Computed values

1. hexagonal RbCdAs in P-6m2, No. 187: r²SCAN+rVV10 cell volume per atom 31.8 Å3/atom
2. orthorhombic LuBO3 in Cmc21, No. 36: r²SCANh cell volume per atom 9.9 Å3/atom [experiment: LuBO3 (R-3c): volume 11.31 Å³/atom (diffraction)]
3. cubic Li2MgGe in Fm-3m, No. 225: HSE06 calculated energy gap 0.00 eV
4. Co2Si in Pnma: PBEsol volumetric mass density 7.88 g/cm³, total DOS at the Fermi energy 0.84 per eV per atom [experiment: density 7.42 g/cm³ (α (orthorhombic))]
5. orthorhombic LiTcO4 in Cmcm, No. 63: r2SCAN ΔE_f -1.79 eV atom⁻¹
6. triclinic Tl2Hg3S4 in P1, No. 1: an optimally tuned hybrid (PBE-based, with a spin-orbit correction) calculated difference between the minimum direct gap and the fundamental gap with the optimally tuned hybrid functional 0.36 eV
7. rhombohedral Si3B7C3P7 in R3m, No. 160: PBE net spin moment 0.00 μB per atom
8. cubic CaNi4Mn3O12 in Im-3, No. 204: r2SCAN ΔE_f -1.66 eV atom⁻¹
9. rhombohedral Cs3Bi2Cl9 in R-3m, No. 166: HSE06 calculated energy gap 3.86 eV [experiment: Cs3Bi2Cl9 (Pnma): optical gap 3.02 eV (UV-vis absorption)]
10. trigonal Cs2PtC2 in P-3m1, No. 164, start: HSE06: GW (G0W0 from HSE06) calculated energy gap 2.55 eV
11. trigonal Te in P3121, No. 152: r²SCAN+D4 net spin moment 0.00 μB per atom
12. YBiMn2O6 in R3: r²SCAN+U largest atom-resolved magnetic moment 3.90 Bohr magnetons, J_s 0.78 T, energy change from FM to the most stable non-FM ordering 25 meV per magnetic atom
13. orthorhombic ordered CoSBr0.5Cl0.5 in Pmm2, No. 25: HSE06 calculated energy gap 1.15 eV
14. dolomite-type MgCd(CO3)2 in R-3: HSE06 calculated direct band gap 6.50 eV
15. triclinic Hg3ReO6 in P-1, No. 2: r²SCAN+rVV10 net spin moment 0.00 μB per atom
16. orthorhombic HIO in Pnma, No. 62: r²SCAN+D4 ΔE_f -0.49 eV atom⁻¹
17. CsGaSe3 in P21/c: r2SCAN net spin moment 0.00 μB per atom
18. CrVWO6 in P42nm: r²SCAN+rVV10 net spin moment 0.00 μB per atom
19. triclinic AuPS4 in P-1, No. 2: optB86b-vdW net spin moment 0.00 μB per atom
20. orthorhombic Na3ZnO(PO4) in Pna21, No. 33: HSE06 cell volume per atom 13.2 Å3/atom
21. orthorhombic ZrNBr in Pmmn, No. 59: PBE net spin moment 0.00 μB per atom
22. tetragonal Na2AgLaO3 in P4/mmm, No. 123: r²SCAN+rVV10 cell volume per atom 15.5 Å3/atom
23. orthorhombic LiAlVO4 in Imma, No. 74: r²SCAN+U net spin moment 0.00 μB per atom
24. orthorhombic KAuO2 in Immm, No. 71: r²SCAN+rVV10 G 16.2 GPa, elastic modulus (E) 42.7 GPa